DFT results

| Compound | Space group | System | Theory | Result | expt. |
|---|---|---|---|---|---|
| SrLu2O4 (strontium lutetium oxide) | No. 63 | (1 3 0) surface | r²SCAN | ionization energy 4.20 eV | - |
| CsZr4Si4Te4 | Cmmm | - | r²SCAN | bulk modulus 41 GPa | - |
| Te3TiV2 | No. 182 | - | r2SCAN+D4 | volume 23.1 Å³/atom | - |
| Nb5Si3 (pentaniobium trisilicide) | No. 140 | - | r²SCAN | density 7.07 g/cm³; energy above competing phases -61 meV/atom; cohesive energy 6.51 eV/atom; states at Fermi level 0.37 per eV per atom | density 7.16 g/cm³ |
| La2ThHfO7 | Cmcm | - | r2SCAN+rVV10 | shear modulus 81 GPa; Young's modulus 210 GPa | - |
| Ge2KNb2OZr2 | No. 129 | - | r²SCAN | formation energy -1.13 eV/atom | - |
| Rb4Fe16GeTe19 | C2 | - | r²SCAN | shear modulus 10 GPa; Young's modulus 25 GPa | - |
| Hf24O64PoSi7 | No. 111 | - | HSE06 | computed band gap 5.03 eV | - |
| N8Na8SrW2Zn | No. 5 | - | HSE06 | computed least direct gap 2.66 eV; computed band gap with spin-orbit coupling 2.63 eV; density 4.45 g/cm³; energy above competing phases 18 meV/atom | - |
| In8NiSe7 | No. 160 | - | HSE06 | computed band gap 0.37 eV | - |
| NaBiS2 | Cmme | - | r2SCAN+rVV10 | computed band gap 1.79 eV | NaBiS2 (alloy, Fm-3m): band gap 1.4 eV (nanostructure, optical absorption) |
| Al12Mo12O35N | Cm | - | r2SCAN+U | density 4.73 g/cm³; energy above competing phases 105 meV/atom | - |
| IrZr(1 5 1) surface | No. 63 | - | r²SCAN | surface energy 1.90 J/m2 | - |
| O6Pb2RhTa | No. 225 | - | r²SCAN | volume 12.8 Å³/atom | - |
| Al2GaSb3 | No. 44 | - | r2SCAN+rVV10 | shear modulus 33 GPa; Young's modulus 83 GPa | - |
| CaBe2Ge2-type As2LaNi2(1 0 0) surface | - | spin-unpolarized | r²SCAN | work function 3.91 eV | - |
| B8Sc5Tl2 | No. 166 | - | r2SCAN+rVV10 | bulk modulus 140 GPa | - |
| AsGaInSb | No. 29 | - | HSE06 | formation energy -0.28 eV/atom | - |
| AlB3V | No. 164 | - | r²SCAN | volume 9.6 Å³/atom | - |
| Ge2Na3S8Y7 | No. 1 | - | HSEsol | computed band gap 0.63 eV | - |
| NdO8SiTaTh | No. 5 | - | r²SCAN | formation energy -3.52 eV/atom | - |
| CsSb | Cmcm | (010) surface | r2SCAN+rVV10 | work function 1.79 eV | - |
| Ga4S20Sn3Ta3 | No. 1 | - | r²SCAN | shear modulus 12 GPa; Young's modulus 30 GPa | - |
| vaterite lutetium borate | No. 15 | - | HSE06 | computed least direct gap 7.49 eV; computed band gap with spin-orbit coupling 7.41 eV | - |